DFT results

According to mBJ, CdZn2S2Se (P3m1, no. 156) (-2.4% isotropic strain within the (0001) plane) has a harmonic mean of the directional hole effective masses of 0.547 m0. At the vdW-DF level, HfNb (P21/m) shows a volume of 20.7 Å3/atom. According to r²SCAN, VTaSi4 (Amm2) (remark: doubtful: it includes the strain energy of another functional's geometry) has an enthalpy of formation of -0.25 eV atom⁻¹. At the HSE06@PBE level, SrSnO3 (Pm-3m, no. 221) (constrained to the BaSnO3 lattice) shows a theoretical band gap Eg of 1.93 eV. Experiment gives unstrained SrSnO3 (Pnma) a band gap of 4.1 eV. At the PW91 level, MnAgAl2 (P4/mmm, no. 123) shows a mean density of states in a window of roughly ±0.2 eV centred on EF of 0.452 states/eV per atom, a Fermi velocity averaged over the Fermi surface of 4.311 10⁵ m/s, a degree of spin polarisation around EF of -12.85 % and a largest on-site spin moment of 2.061 μ_B. At the PBE level, antiperovskite La3InN (Pm-3m, no. 221) shows an enthalpy of formation of -0.89 eV atom⁻¹. At the r2SCAN+D3(BJ)-ATM level, In5ScN6 (P31m, no. 157) shows an enthalpy of formation of -0.43 eV atom⁻¹. At the PBE level, BePb2S2Se (P3m1, no. 156) shows an enthalpy of formation of -0.43 eV atom⁻¹. According to GFN1-xTB (tight binding), Al4PAs2Sb (R3m, no. 160) (+0.5% axial strain in the [0001] direction) has a volume of 22.5 Å3/atom. According to PW91, Cd2SbCl (R-3m, no. 166) has a mean density of states in a window of roughly ±0.2 eV centred on EF of 0.280 states/eV per atom and a Fermi velocity averaged over the Fermi surface of 6.745 10⁵ m/s. According to PBEsol, YScTa2O8 (P2, no. 3) has a volume of 12.0 Å3/atom. According to PBE, Ta3SbN4O4 (Cm, no. 8) (remark: doubtful: it includes the strain energy of another functional's geometry) has an enthalpy of formation of -1.47 eV atom⁻¹. According to LDA, ZrTiN2 (P4/mmm, no. 123) has a bulk modulus of 288 GPa. According to LDA, MgPbGe2N4 (Cm, no. 8) (remark: doubtful: it includes the strain energy of another functional's geometry) has an enthalpy of formation of -0.33 eV atom⁻¹. According to PBEsol, stannite Cu2CoSnSe4 (+2.4% isotropic strain within the (110) plane) has a degree of spin polarisation around EF of -37.41 %, a largest on-site spin moment of 1.804 μ_B, a strain-induced change in total energy of 7.030 meV/atom and an average in-plane stress (tensile positive) of 2.312 GPa. At the LDA level, a two-dimensional crystal of Ge2S2TeSe (in-plane strain: -1.6%, biaxial) shows a mean density of states in a window of roughly ±0.2 eV centred on EF of 0.333 states/eV per atom, a strain-induced change in total energy of 6.921 meV/atom and a mean normal membrane stress (tension positive) of -1.802 N/m. According to PET-OMat-S (machine-learned potential), PbSnSSe (Amm2, no. 38) (pressure: 6 GPa) has a volume of 24.1 Å3/atom. At the r²SCAN level, SrIn (Pm-3m, no. 221) (remark: without LO-TO splitting) shows a top zone-centre optical mode of 111 cm-1. According to PBEsol, AgIn (P3m1, no. 156) (remark: doubtful: the k-mesh, or the interpolation on it, may be too coarse) has a mean density of states in a window of roughly ±0.2 eV centred on EF of 0.331 states/eV per atom. At the r²SCAN level, B1 HfN shows a volume of 11.5 Å3/atom. In the lab, HfN (Fm-3m) shows a volume of 11.53 Å³/atom (diffraction). According to PBEsol, WMo2 (P-3m1, no. 164) (-0.5% isotropic strain within the (0001) plane) has a lowest Γ-point phonon frequency excluding acoustic modes (imaginary reported as negative) of 181.0 cm-1. According to PBEsol, HfTi3Si4 (Pmmm) has a volume of 14.9 Å3/atom. According to PBEsol, ScB4N5 (R3m, no. 160) has a harmonic mean of the directional hole effective masses of 0.747 m0. At the LDA level, Nb2CAs MAX phase (P63/mmc) (-0.75% biaxial strain in the (0001) plane) shows a mean density of states in a window of roughly ±0.2 eV centred on EF of 0.370 states/eV per atom.